First-principles data

## Cd3ZnS3Se [Cm], (010) surface, 4.1 Å film
optB88-vdW results
remark: doubtful: it includes the strain energy of another functional's geometry
E_surf: 0.42 J/m2

## BaAg2Al, (11-20)-oriented film, roughly 11 angstroms thick, using the ordered phase's crystallographic axes
DFT-PBEsol results
workfunction: 3.35 eV

## Mg3Y3PtSi2 [#157], silicon-site zinc, 1/12 substitution
DFT-HSE06 results
electronic DOS in a window of about ±0.4 eV centered on the Fermi energy: 0.310 states/eV per atom

## TiPt4Se5Te5 [#156], tellurium-site bromine (site 2 of 5), 1/15 substitution
DFT-r2SCAN results
electronic DOS in a window of about ±0.4 eV centered on the Fermi energy: 0.371 states/eV per atom
spin polarisation near the Fermi level: 8.14 %
net spin magnetic moment per cell: 0.322 μB
largest local magnetic moment (spin contribution): 0.135 μB

## Hg5ZnS3Se3 [P3m1], I substituting for Se (site 1 of 3), 1 in 9
optB86b-vdW results
calculated E_LUMO − E_HOMO: 0.000 eV

## PbCdZn2Se4 [#82]
DFT-PBEsol results
hole effective mass mh* harmonically averaged over directions: 0.660 m_e
Hill shear modulus: 7.88 GPa
Hill-averaged Young's modulus: 22.49 GPa
single-crystal elastic constant C11: 67.51 GPa
single-crystal elastic constant C12: 47.03 GPa

## WSTe [#6], two-dimensional crystal, 1 monolayer
rVV10 results
IP: 5.08 eV

## Au2Ag7 [P-62m], Zn substituting for Ag (11-fold site), 1 in 21
optB88-vdW results
electronic DOS in a window of about ±0.4 eV centered on the Fermi energy: 0.256 states/eV per atom

## Mg2CdZnS4 [Cm], (010) surface, 4.0 Å film
PET-OMAD-S (machine-learned potential) results
E_surf: 0.43 J/m2

## NbMoCuAl3 [#186]
PET-OMat-S (machine-learned potential) results
vt (polycrystal): 3.777 km s⁻¹
Debye temperature derived from elastic moduli: 508.5 K

## BaAg2VS4(010) surface [#23], 7.0 Å slab
EV93 results
net spin moment: 0.12 μ_B/atom

## Pb3Sn2SeTe4(100) surface [#139], 8.9 Å slab
DFT-HSE06 results
calculated band-gap energy: 0.92 eV

## VZnGa2(100) surface [#119], 3.6 Å slab
DFT-r2SCAN results
remark: doubtful: it includes the strain energy of another functional's geometry
E_surf: 1.80 J/m2

## HfTa4Ir5(110) surface [#123], 4.1 Å slab
DFT-HSE06 results
remark: doubtful: it includes the strain energy of another functional's geometry
E_surf: 2.78 J/m2

## MgCu4Zn3 [#123], zinc-site indium (site 3 of 3), 1/12 substitution
DFT-r2SCAN results
a: 4.176 Å
c-axis lattice parameter: 6.089 Å
average bond length at the dopant site (8 nearest neighbors): 2.637 Å
relative change in mean atomic volume: 1.987 %

## BeCd3Te4 [P-43m]
DFT-PBEsol results
longitudinal wave speed cL in a polycrystal: 3.459 km s⁻¹
vt (polycrystal): 1.754 km s⁻¹
Debye temperature derived from elastic moduli: 186.8 K

## Ni7Si [#225], neutral silicon vacancy, 32-atom cell, Ni-rich growth conditions
SevenNet-l3i5 (machine-learned potential) results
formation energy: 1.29 eV

## Au6GeBi2 [P-3m1], (0001) surface, 17.4 Å film
DFT-HSE06 results
workfunction: 4.62 eV

## LaPdZnGa2(100) surface [#119], 4.3 Å slab
SevenNet-0 (machine-learned potential) results
E_surf: 0.85 J/m2

## ZnMoO4 [#13], zinc-site indium, 1/4 substitution
PBEsol+DMFT results
largest long-lived d-shell local moment in the paramagnetic state: 0.473 μB
largest instantaneous d-electron local moment: 1.596 μB

## CoAu2AgIn [P3m1], (11-20) surface, 4.3 Å film
PBEsol+DMFT results
largest long-lived d-shell local moment in the paramagnetic state: 1.847 μB
largest instantaneous d-electron local moment: 1.943 μB
QP mass enhancement: 2.586

## Y2Ir3PdGa4 [P-4m2], neutral Ga vacancy (site 1 of 3), 30-atom cell
DFT-r2SCAN results
electronic DOS in a window of about ±0.4 eV centered on the Fermi energy: 0.467 states/eV per atom

## ZnSnSbBi(11-20) surface [#160], 4.5 Å slab
DFT (LDA) results
IP: 4.91 eV

## Hf2SSe3 [#31], two-dimensional crystal, 1 monolayer
mTASK results
calculated band-gap energy: 1.58 eV
measured: bulk Hf2SSe3 (alloy, P-3m1): band gap = 1.35 eV (300 K, optical absorption edge)

## MgHfZrZn [#99], hafnium-site tungsten, 1/8 substitution
BEEF-vdW results
remark: doubtful: it includes the strain energy of another functional's geometry
substitution energy: 1.14 eV

## CsZnInCl6(11-20) surface [#149], 12.9 Å slab
DFT-PBEsol results
E_surf: 0.10 J/m2

## Ti3CoZn2 [P4/mmm]
DFT-r2SCAN results
remark: doubtful: the cells may be in different spin or electronic states, so their differences needn't come from the stated change
a: 3.043 Å
c-axis lattice parameter: 9.364 Å

## WO3 [#19], oxygen-site sulfur (site 3 of 3), 1/24 substitution
DFT-PBEsol results
mean dopant–nearest-neighbour distance: 2.316 Å

## Cd2SnSiAs4 [#121], neutral interstitial copper atom, periodic cell with 32 atoms
DFT-r2SCAN results
largest host-atom relaxation distance: 0.178 Å

## RbH4VO2F4 [#15], neutral hydrogen vacancy (site 2 of 2), 24-atom cell, μi = μi(pure element)
r2SCAN+D3(BJ) results
formation energy: 1.19 eV

## InGa3BP5 [R3m], (11-20) surface, 3.8 Å film
DFT-r2SCAN results
electron affinity χ: 3.74 eV

## InSbO3, indium-site mercury in a sheet, 1/6 substitution
DFT-r2SCAN results
substitution energy: 5.11 eV